First-principles data

When a substitutional Sb impurity at the Mo site (Sb(Mo)) in MoBaO₃ (P6₃/mmc) (on 1 of 8 sublattice sites) is calculated with BEEF-vdW, the density of states within about 0.4 eV of the Fermi energy is 0.420 states/eV per atom. When the (110) surface of Li2PtAl (F-43m) (6.4 Å film) is calculated with r2SCAN, the theoretical band gap Eg is 0.00 eV. We ran r²SCAN+D3(BJ)-ATM+SOC on a substitutional Zn impurity at the Ga site (Zn(Ga)) in GaCuAu₂Sc₄ (R3̄m) (on 1 of 4 sublattice sites) and found that its density of states within about 0.4 eV of the Fermi energy is 0.658 states/eV per atom. We ran r²SCAN+rVV10 on Al₂FeLiO₆(010) surface (C2/m) (16.8 Å thick layer) (remark: not the ground state) and found that its ionization potential (IP) is 6.58 eV. We ran HSE06 on WSi₂C₃(010) surface (Imm2) (4.8 Å thick layer) and found that its work function φ is 5.50 eV. When MgS(001) surface (P4₂/mnm) (10.2 Å thick layer) is calculated with LDA, the ionization potential (IP) is 6.08 eV. When the (0001) surface of Lu2O3 (R-3c) (9.8 Å film) is calculated with HISS, the theoretical min. direct gap is 3.953 eV. Experiment gives bulk Lu2O3 (Ia-3) a band gap of 5.79 eV (optical spectra). When ZnHf₂C(112̄0) surface (R3̄m) (9.7 Å thick layer) is calculated with MS-B86bl, the work function φ is 3.11 eV.